Calculated properties

Task: estimate the DFT-HSE06 result for AuBr₆Cs₂Cu [#136].
Answer: calculated least direct gap 0.95 eV

Q: What does DFT-r2SCAN give for B₃BeSi₄U₂ [#25]?
A: The volume is 13.1 Å³/atom.

Q: What does DFT-r2SCAN give for Cu₂GeSiY [#107]?
A: The density is 6.53 g/cm³, the energy above competing phases is 0 meV/atom, the cohesive energy is 4.68 eV/atom and the states at Fermi level is 0.23 per eV per atom.

Q: What does DFT-r2SCAN give for BaZn3SnN4 [Cm]?
A: The formation energy is -0.25 eV/atom.

Q: What does DFT-PBE give for AuGaLi₂ [#216]?
A: The volume is 15.2 Å³/atom.
Measurements on AuGaLi2 (F-43m) find a volume of 14.81 Å³/atom (diffraction).

Task: estimate the DFT-HSE06 result for Li2LuYO4 [P-1].
Answer: calculated least direct gap 6.04 eV and density 6.63 g/cm³

Task: estimate the r²SCAN+U result for Bi2CoFeO6 [Pmc21].
Answer: largest atomic moment 3.73 μB, magnetisation 0.09 T and lead of parallel spins over the best other order -146 meV per magnetic atom

Task: estimate the r²SCAN+U result for RbMgFeF6 [Imma].
Answer: formation energy -3.17 eV/atom